[DFT (r2SCAN)] CuGaI4 (I-4): electronic dielectric constant = 4.87
[DFT (r2SCAN)] Na2CuAlP2 (Ibam): electronic dielectric constant = 7.72, lowest optical phonon frequency at Γ = 80 1/cm, frequency of the highest optical mode at the Γ point (LO–TO splitting included) = 439 1/cm
[DFT (r2SCAN)] Na2SO4-V: electronic dielectric constant = 2.21
[DFT (r2SCAN)] YCuZnP2 (P3m1): electronic dielectric constant = 15.60, lowest optical phonon frequency at Γ = 86 1/cm, frequency of the highest optical mode at the Γ point (LO–TO splitting included) = 349 1/cm, dielectric factor 1/ε∞ − 1/ε0 in the Fröhlich coupling = 0.0241
[DFT (r2SCAN)] Ca2WO5 (C2/c): electronic dielectric constant = 4.19, lowest optical phonon frequency at Γ = 44 1/cm, frequency of the highest optical mode at the Γ point (LO–TO splitting included) = 878 1/cm, average polar-mode frequency ⟨ω⟩ = 111 1/cm
[hybrid DFT (HSE06)] RaSrPbF6 (Imm2): electronic dielectric constant = 2.43, min. optical phonon freq. = 24 1/cm, maximum phonon frequency ω_max = 345 1/cm
[DFT (PBEsol)] Sr2PdTiO6 (C2/m): electronic dielectric constant = 8.73, lowest optical phonon frequency at Γ = 51 1/cm, frequency of the highest optical mode at the Γ point (LO–TO splitting included) = 770 1/cm, max. principal BEC of Ti = 8.78 e, maximum refractive index n over all polarization directions = 2.98
[DFT (r2SCAN)] alpha-LiGaO2 (R-3m): electronic dielectric constant = 3.46, lowest optical phonon frequency at Γ = 213 1/cm, frequency of the highest optical mode at the Γ point (LO–TO splitting included) = 681 1/cm, average polar-mode frequency ⟨ω⟩ = 300 1/cm; vs experimental value: LiGaO2 (Pna21): electronic permittivity = 3.02 (along c, by spectroscopic ellipsometry)
[DFT (r2SCAN)] scheelite-type YVO4 (I41/a): electronic dielectric constant = 4.62
[DFT (r2SCAN)] Sr4Re7O28Cl (P2): electronic dielectric constant = 2.38, lowest optical phonon frequency at Γ = 23 1/cm, frequency of the highest optical mode at the Γ point (LO–TO splitting included) = 1030 1/cm
[DFT (r2SCAN)] RbPb3O3F3 (R3): electronic dielectric constant = 4.85
[DFT (r2SCAN)] Ca(N3)2 (Fddd): electronic dielectric constant = 3.05
[DFT (r2SCAN)] paracelsian (BaAl2Si2O8): electronic dielectric constant = 2.52, lowest optical phonon frequency at Γ = 66 1/cm, frequency of the highest optical mode at the Γ point (LO–TO splitting included) = 1129 1/cm
[HSE06+D3] claudetite (As2O3) (P21/c): electronic dielectric constant = 3.63, lowest optical phonon frequency at Γ = 30 1/cm, frequency of the highest optical mode at the Γ point (LO–TO splitting included) = 896 1/cm, Δn (in-plane) = 0.112
[DFT (r2SCAN)] GaTeCl (Pnnm): electronic dielectric constant = 5.50
[DFT (r2SCAN)] KAsS2 (C2/c): electronic dielectric constant = 5.17
[DFT (r2SCAN)] K2NiS2 (Immm): electronic dielectric constant = 5.12
[DFT (PBEsol)] TeO2 (C2/c): electronic dielectric constant = 4.79, lowest optical phonon frequency at Γ = 112 1/cm, frequency of the highest optical mode at the Γ point (LO–TO splitting included) = 688 1/cm, total width Δω of the hyperbolic spectral ranges = 384 1/cm; vs experimental value: TeO2 (alpha, tetragonal paratellurite, P41212): electronic permittivity = 5.38 (single crystal, along c, 300 K, FT-IR reflectance)
[DFT (r2SCAN)] PbLuCuSe2S (Pnma): electronic dielectric constant = 9.75, lowest optical phonon frequency at Γ = 15 1/cm, frequency of the highest optical mode at the Γ point (LO–TO splitting included) = 287 1/cm
[DFT (r2SCAN)] Ba2SrI6 (Immm): electronic dielectric constant = 3.62
[DFT (r2SCAN)] NaGeSbTe3 (P3m1): electronic dielectric constant = 20.60
[DFT (r2SCAN)] LiPb2InS4 (C2/m): electronic dielectric constant = 9.04
[DFT (r2SCAN)] β-SnF2 (P212121): electronic dielectric constant = 3.24, lowest optical phonon frequency at Γ = 37 1/cm, frequency of the highest optical mode at the Γ point (LO–TO splitting included) = 511 1/cm, average polar-mode frequency ⟨ω⟩ = 75 1/cm
[DFT (r2SCAN)] schiavinatoite (NbBO4): electronic dielectric constant = 5.47, min. optical phonon freq. = 150 1/cm, frequency of the highest optical mode at the Γ point (LO–TO splitting included) = 1143 1/cm, dielectric factor 1/ε∞ − 1/ε0 in the Fröhlich coupling = 0.123